First-principles data

GaH2MnO4 (Fdd2, orthorhombic) by r²SCAN+U → density 4.88 g/cm³
ordered Ba2NBr0.2Cl0.8 (R-3m, rhombohedral) by r²SCAN+rVV10 → formation energy -1.63 eV per atom
AgTi2S4 (C2/c) by r2SCAN meta-GGA → formation energy -1.27 eV per atom
MgN3Ti6 (R-3m, rhombohedral) by r2SCAN meta-GGA → largest atomic moment 0.12 μB, magnetisation 0.10 T, size of the spin polarisation at Fermi level 29 %, lead of parallel spins over the best other order 4 meV per magnetic atom
B3LiMg4N6 (Im-3m, cubic) by r2SCAN meta-GGA → formation energy -0.91 eV per atom
Co2GaMn4Zn (C2, monoclinic) by r2SCAN meta-GGA → magnetic moment 0.00 μB per atom
BiLi3Sb2Yb3 (P-62m, hexagonal) by r2SCAN meta-GGA → shear modulus 32.3 GPa, Young's modulus 76 GPa
B3BiO3S3 (R3, rhombohedral), temperature: 300, carriers: electrons, doping: 19 by AMSET in r²SCAN with spin-orbit coupling → Seebeck coefficient with 10¹⁹ electrons per cm³ at 300 K by AMSET -271 μV/K
MgO4Sc2 (Fd-3m, cubic) by HSE06 hybrid DFT → calculated band gap 5.73 eV
Ag3S2Tl (P-3m1, trigonal) by DFT (PBE) → magnetic moment 0.00 μB per atom
CaN2Sn (R-3m, rhombohedral) by HSE06 with spin-orbit coupling → calculated band gap 2.77 eV; vs experiment: band gap 2.3 eV (UV-vis diffuse reflectance)
B3CoMo4 (I4/mcm, tetragonal) by r2SCAN meta-GGA → formation energy -0.38 eV per atom
SrAg2SiS4 (I-42m) by DD-RSH-CAM with spin-orbit coupling → calculated band gap 2.30 eV; vs experiment: band gap 2.08 eV (tetragonal)
Bi2MnS4 (C2/m) by r2SCAN meta-GGA → formation energy -0.62 eV per atom
TlFeO2 (Ima2), transition: Néel by r²SCAN+U fit to orders, Monte Carlo → Néel temperature by the fit to orders 752 K
BeFe2Ga (I4/mmm, tetragonal) by r2SCAN meta-GGA → formation energy -0.10 eV per atom
U3Sb2N2 (I4/mmm) by HSE06 hybrid DFT → largest atomic moment 2.64 μB, magnetisation 0.47 T, lead of parallel spins over the best other order 57 meV per magnetic atom
B4Hf4SSn (P-6m2, hexagonal) by r2SCAN meta-GGA → volume 13.6 Å³ per atom
LiO4RbW (Cc, monoclinic) by evGW0 from r²SCAN → least direct gap by evGW0 7.79 eV
AgI6PtRb2 (P21/c, monoclinic), non-spin-polarized by r²SCAN+rVV10 → volume 36.1 Å³ per atom
V3S4 (trivanadium tetrasulfide) (C2/m, monoclinic) by r²SCAN+rVV10 → density 4.07 g/cm³, energy above competing phases -40 meV/atom, cohesive energy 5.20 eV/atom, states at Fermi level 0.07 per eV per atom
CoLa2O6Zn (R-3, rhombohedral) by r2SCAN meta-GGA → volume 11.6 Å³ per atom
CoCdH3 (Pm-3m) by r2SCAN meta-GGA → formation energy 0.17 eV per atom
AcBC2N2 (P-1, triclinic) by r2SCAN meta-GGA → formation energy -0.50 eV per atom
Ba2ISb (Fm-3m, cubic) by HSE06 hybrid DFT → calculated band gap 1.41 eV
La3URu4 (I-43m) by DFT (PBE) → volume 22.1 Å³ per atom
FeO6Os2 (C2, monoclinic) by r²SCAN+U → formation energy -1.29 eV per atom
Ne2MoS2 (P-3m1) by r²SCAN+rVV10 → formation energy -0.61 eV per atom
F6RuTi (R-3, rhombohedral) by r2SCAN meta-GGA → formation energy -2.82 eV per atom
CaInPd (P-62m, hexagonal) by r2SCAN meta-GGA → magnetic moment 0.00 μB per atom
popovite (As2Cu5O10) by r2SCAN meta-GGA → density 5.32 g/cm³, energy above competing phases 14 meV/atom, cohesive energy 4.14 eV/atom
H6Li3Mn (R-3, rhombohedral) by r2SCAN meta-GGA → density 1.65 g/cm³, energy above competing phases 16 meV/atom, cohesive energy 2.48 eV/atom